DFT results

Q: What does PBEsol give for B3 beryllium telluride (-2.4% uniaxial strain along [110])?
A: The directionally averaged hole effective mass (harmonic mean) is 0.274 m_e, the energy difference ΔE with respect to the unstrained lattice is 4.634 meV per atom and the tension-positive uniaxial stress is -2.724 GPa.

Task: estimate the LDA result for rhombohedral GaBPAs (R3m, #160).
Answer: directionally averaged hole effective mass (harmonic mean) 0.220 m_e

Task: estimate the r²SCAN+D3(BJ) result for ferrocene (C₁₀H₁₀Fe) (P2₁/c, #14) (at 3 GPa) (remark: doubtful).
Answer: directionally averaged hole effective mass (harmonic mean) 8.386 m_e

Q: What does r2SCAN give for tetragonal MgCdZnSnS₄ (I-4, #82)?
A: The directionally averaged hole effective mass (harmonic mean) is 0.723 m_e.

Q: What does r2SCAN give for monoclinic Cu₂CdSiS₃Se (Cm, #8)?
A: The directionally averaged hole effective mass (harmonic mean) is 0.537 m_e, the Hill-averaged shear modulus GH is 29.69 GPa, the E_VRH is 79.00 GPa, the νH is 0.330 and the aggregate compressional wave velocity VP is 5.033 km/s.

Q: What does r2SCAN give for monoclinic PbZrSi₂O₇ (C2, #5) (on the lattice of CaZrSi2O7) (remark: doubtful)?
A: The directionally averaged hole effective mass (harmonic mean) is 1.776 m_e.

Task: estimate the r2SCAN result for BeCdHgSe3 (P3m1).
Answer: directionally averaged hole effective mass (harmonic mean) 0.218 m_e

Task: estimate the r2SCAN result for 6H-carborundum.
Answer: directionally averaged hole effective mass (harmonic mean) 0.600 m_e and median photon energy hν for optical transitions 8.018 eV
In experiments on it, the hole mass is 1 m_e (6H, p-type, Hall measurements).

Task: estimate the vdW-DF2 result for orthorhombic Mg₂GaSbN₄ (Pmn2₁, #31) (remark: doubtful).
Answer: directionally averaged hole effective mass (harmonic mean) 0.663 m_e

Task: estimate the rVV10 result for C7H11NO5 (P-1) (+1% uniaxial strain along [010]) (remark: doubtful).
Answer: directionally averaged hole effective mass (harmonic mean) 7.016 m_e

Q: What does PBEsol give for monoclinic CaBiO₂Br (C2/m, #12)?
A: The directionally averaged hole effective mass (harmonic mean) is 1.683 m_e.

Task: estimate the LDA result for orthorhombic germanium(II) sulfide.
Answer: directionally averaged hole effective mass (harmonic mean) 1.157 m_e
Experimentally, it has a hole mass of 2.44 m_e (orthorhombic layered, along c, 77 K, ARPES).

Task: estimate the PBEsol result for tetragonal Y₃Ta₂N₅O₂ (I4/mmm, #139) (at 15 GPa) (remark: doubtful: the gap is so narrow that the bands may be inverted).
Answer: directionally averaged hole effective mass (harmonic mean) 0.122 m_e

Task: estimate the vdW-DF3-opt1 result for tetragonal Rb₂TeCl₄Br₂ (I4/mmm, #139).
Answer: directionally averaged hole effective mass (harmonic mean) 1.200 m_e

Task: estimate the r²SCAN+D3(BJ) result for monoclinic C₅FeO₅ (C2/c, #15) (at 2 GPa) (remark: doubtful).
Answer: directionally averaged hole effective mass (harmonic mean) 5.458 m_e

Task: estimate the r2SCAN result for tetragonal SrGeTe₂ (P4/mmm, #123) (remark: doubtful).
Answer: directionally averaged hole effective mass (harmonic mean) 0.150 m_e

Q: What does BLYP give for 9R-barium metagermanate?
A: The directionally averaged hole effective mass (harmonic mean) is 1.760 m_e, the Hill-averaged shear modulus GH is 55.37 GPa, the E_VRH is 138.8 GPa, the single-crystal elastic constant C11 is 187.0 GPa and the single-crystal elastic constant C12 is 60.72 GPa.

Task: estimate the r2SCAN result for rhombohedral C₃H₁₂AlN (R3m, #160) (+3.6% biaxial strain in the (11-20) plane) (remark: doubtful).
Answer: directionally averaged hole effective mass (harmonic mean) 3.431 m_e

Q: What does rev-vdW-DF2 give for BN (P-6m2) (+2% uniaxial strain along [1-100]) (remark: doubtful)?
A: The directionally averaged hole effective mass (harmonic mean) is 1.339 m_e.

Task: estimate the TPSS result for tetragonal KAu₂P (I-42d, #122) (+1.5% biaxial strain in the (001) plane, other dimensions held) (remark: doubtful).
Answer: directionally averaged hole effective mass (harmonic mean) 0.296 m_e, energy difference ΔE with respect to the unstrained lattice 2.327 meV per atom and average in-plane normal stress (+ tensile, − compressive) 0.779 GPa

Task: estimate the r2SCAN result for rhombohedral CsKInBi (R3m, #160).
Answer: directionally averaged hole effective mass (harmonic mean) 0.647 m_e, Hill-averaged shear modulus GH 4.93 GPa, E_VRH 12.78 GPa, single-crystal elastic constant C11 14.94 GPa and single-crystal elastic constant C12 9.89 GPa

Q: What does r²SCAN+D3(BJ) give for trigonal InGa₃Al₄Se₈ (P3m1, #156)?
A: The directionally averaged hole effective mass (harmonic mean) is 0.690 m_e.

Q: What does MS-B86bl give for orthorhombic Ag₂TiS₃ (Cmc2₁, #36)?
A: The directionally averaged hole effective mass (harmonic mean) is 0.691 m_e.

Q: What does PBEsol give for InGaAl8As4P6 (Pm) (+1.5% biaxial strain in the (001) plane)?
A: The directionally averaged hole effective mass (harmonic mean) is 0.294 m_e, the energy difference ΔE with respect to the unstrained lattice is 5.070 meV per atom and the average in-plane normal stress (+ tensile, − compressive) is 2.459 GPa.

Q: What does r2SCAN give for tetragonal CsLaTi₂O₆ (P4/mmm, #123) (remark: doubtful)?
A: The directionally averaged hole effective mass (harmonic mean) is 1.697 m_e.

Task: estimate the TASK result for orthorhombic Cd₄HgS₄Te (Imm2, #44) (remark: doubtful).
Answer: directionally averaged hole effective mass (harmonic mean) 0.412 m_e

Task: estimate the r2SCAN result for tetragonal CsHBr₂ (I4/mcm, #140) (+0.75% shear strain between [110] and [001]) (remark: doubtful).
Answer: directionally averaged hole effective mass (harmonic mean) 1.298 m_e

Task: estimate the WC result for cubic sodium metaniobate (Pm-3m, #221) (at 2 GPa) (remark: doubtful).
Answer: directionally averaged hole effective mass (harmonic mean) 1.587 m_e

Q: What does optB88-vdW give for MgSc2SiO6 (R-3) (remark: doubtful)?
A: The directionally averaged hole effective mass (harmonic mean) is 2.391 m_e.

Q: What does r2SCAN give for cubic LuOH (F-43m, #216)?
A: The directionally averaged hole effective mass (harmonic mean) is 1.615 m_e, the Hill-averaged shear modulus GH is 79.68 GPa, the E_VRH is 202.2 GPa, the single-crystal elastic constant C11 is 278.7 GPa and the single-crystal elastic constant C12 is 79.62 GPa.

Q: What does PBEsol give for Mg2Hg2Zn3S7 (Cm)?
A: The directionally averaged hole effective mass (harmonic mean) is 0.403 m_e.

Task: estimate the r²SCAN+D3(BJ) result for CB4Cl6O (R3m) (at 1 GPa) (remark: doubtful).
Answer: directionally averaged hole effective mass (harmonic mean) 5.683 m_e